{"formula": "ZnCdSn3O8", "sg": "Cm", "xc": "r2SCAN", "volume per atom [Å³ per atom]": 13.0}
{"formula": "strontium lanthanum tin oxide SrLa2SnO6", "sg": "R3", "xc": "PBEsol", "volume per atom [Å³ per atom]": 15.5}
{"formula": "Cu-Pt-Sn compound CuPtSn8", "sg": "C222", "xc": "SevenNet-l3i5 (machine-learned potential)", "volume per atom [Å³ per atom]": 24.7}
{"formula": "Pd8TeS", "sg": "P-4", "case": "biaxially strained by -2.4% in the (001) plane", "xc": "HSE12s", "volume per atom [Å³ per atom]": 15.6}
{"formula": "CaAu3B", "sg": "P-6m2", "xc": "vdW-DF-C09", "volume per atom [Å³ per atom]": 17.5}
{"formula": "Cd2Pb2SSe3", "sg": "P3m1", "xc": "r2SCAN", "volume per atom [Å³ per atom]": 32.4}
{"formula": "SrBi2ZrO6", "sg": "R3", "case": "at 2 GPa", "xc": "r2SCAN", "volume per atom [Å³ per atom]": 15.4}
{"formula": "BiSbTe3", "sg": "P2/m", "case": "under 1.5 GPa", "xc": "optB88-vdW", "volume per atom [Å³ per atom]": 34.1}
{"formula": "copper cadmium indium selenide CuCd2InSe4", "sg": "Cm", "case": "biaxially strained by +2% in the (010) plane", "xc": "PBEsol", "volume per atom [Å³ per atom]": 26.5}
{"formula": "HfTi3N4", "sg": "Pmm2", "xc": "r2SCAN", "volume per atom [Å³ per atom]": 10.1}
{"formula": "Zn3CdSSeTe2", "sg": "Cm", "xc": "r2SCAN0+SOC", "volume per atom [Å³ per atom]": 26.0}
{"formula": "In5Al2GaN8", "sg": "Cm", "xc": "PBEsol", "volume per atom [Å³ per atom]": 13.6}
{"formula": "titanium vanadium carbide TiVC", "sg": "P4/nmm", "xc": "HSE06", "volume per atom [Å³ per atom]": 11.4}
{"formula": "InGa3PSb2As", "sg": "Pmm2", "case": "-3% axial strain in the [001] direction", "xc": "SevenNet-l3i5 (machine-learned potential)", "volume per atom [Å³ per atom]": 27.0}
{"formula": "CoCuSn8", "sg": "C222", "xc": "LDA", "volume per atom [Å³ per atom]": 22.0}
{"formula": "Sr-Mg-Cu-Ga compound SrMgCu2Ga2", "sg": "P-3m1", "xc": "HSE06", "volume per atom [Å³ per atom]": 20.0}
{"formula": "Hf-Co-Cu compound HfCo2Cu", "sg": "P4/mmm", "xc": "rVV10", "volume per atom [Å³ per atom]": 13.3}
{"formula": "Cu-Al compound CuAl3", "sg": "C2/c", "xc": "r2SCAN+SOC", "volume per atom [Å³ per atom]": 14.7}
{"formula": "indium scandium aluminum antimonide In3ScAl2Sb6", "sg": "Pmm2", "xc": "r2SCAN", "volume per atom [Å³ per atom]": 33.3}
{"formula": "Al3BN4", "sg": "P-43m", "xc": "r2SCAN", "volume per atom [Å³ per atom]": 9.2}
{"formula": "LaPbO2Br", "sg": "I4mm", "case": "biaxially strained by -1% in the (001) plane", "xc": "PBEsol", "volume per atom [Å³ per atom]": 21.2}
{"formula": "barium rhenium hydride Ba2ReH7", "sg": "Cm", "xc": "PBEsol", "volume per atom [Å³ per atom]": 13.9}
{"formula": "MgHgSiGeP4", "sg": "I-4", "xc": "AM05", "volume per atom [Å³ per atom]": 21.6}
{"formula": "1T-SnSe2", "sg": "P-3m1", "case": "+2.25% axial strain in the [1-100] direction", "xc": "PET-MAD-S 1.6+D3(BJ) (machine-learned potential)", "volume per atom [Å³ per atom]": 26.3, "expt.": "unstrained SnSe2 (P-3m1): volume 25.74 Å³/atom (diffraction)"}